With r²SCAN, we obtain for Pb_In (site 2 of 2) in In2Al2BAs5 (R3m) (1 in 8) a calculated energy of the lowest unoccupied state relative to the highest occupied state of 0.000 eV.

With optPBE-vdW, we obtain for the (001) surface of V4SbSe8 (F-43m) (5.1 Å film) a net spin moment of 0.56 μ_B/atom.

Calculations on a neutral Ta vacancy (next to 1 Nb, 8 Ru, 4 Ta and 1 Ti) in TiTa2Nb3Ru6 (I4mm) (24-atom cell) with r²SCAN yield a mean outward NN displacement Δr around the defect of -0.007 Å and a max. displacement of host atoms of 0.133 Å.

With r²SCAN, we obtain for the (11-20) surface of Sr2PdCuAs2 (P-6m2) (4.2 Å film) a calculated bandgap of 0.00 eV.

Calculations on the (001) surface of theta-CuGa2 (P4/mmm) (11.5 Å film) with r²SCAN yield a surface energy σ of 1.10 J m⁻².

Calculations on GeO2 (germanium dioxide) (Ibam) with HSE06 yield a calculated bandgap of 5.24 eV. In the lab, GeO2 (rutile, P42/mnm) shows a band gap of 4.68 eV (10 K, optical absorption).

Calculations on a neutral Cu-on-Au antisite (next to 2 Cu and 6 Sn) in Au2CuSn3 (P312) (36-atom cell) with r²SCAN yield a mean outward NN displacement Δr around the defect of -0.094 Å and a max. displacement of host atoms of 0.106 Å.

Calculations on NaCa3Bi2H (Immm) with PET-OMat-S (machine-learned potential) yield a bulk modulus of 33 GPa.

With HSE06, we obtain for MoNiAu2 (P4mm) (remark: doubtful: the cell's symmetry or starting geometry may have kept it from a lower structure) a mean density of states in a window of roughly ±0.4 eV centred on EF of 0.527 states/eV per atom.

Calculations on Cd_Mg (site 2 of 3) in BaCa2Mg9 (C2/m) (1 in 27) with GGA-PBEsol yield a substitution energy E_sub of -0.40 eV.

With HSE06, we obtain for the (110) face of NbW2Mo (F-43m) (6.7 Å film) (remark: doubtful: it includes the strain energy of another functional's geometry) a surface energy σ of 3.50 J m⁻².

With GGA-PBEsol, we obtain for the (100) face of Mg2Rh2Zn (P4/mbm) (12.9 Å film) (remark: doubtful) a mean density of states in a window of roughly ±0.2 eV centred on EF of 0.424 states/eV per atom.

Calculations on Sc8As3SeS4 (R-3m) with r²SCAN yield a cell parameter a of 7.563 Å and a c of 18.49 Å.

Calculations on the (001) face of Y3Ge2Si2 (C2/m) (13.4 Å film) with HSEsol yield a work function Φ of 2.97 eV.

With BLYP, we obtain for a vanadium-on-tantalum substitution (site 1 of 2) in Hf3Ta2NbC6 (P3m1) (1 in 6) (remark: doubtful: it includes the strain energy of another functional's geometry) a substitution energy E_sub of 0.70 eV.

With PET-OMat-S (machine-learned potential), we obtain for the (010) face of Fe3B4 (Immm) (7.4 Å film) a surface energy σ of 2.70 J m⁻².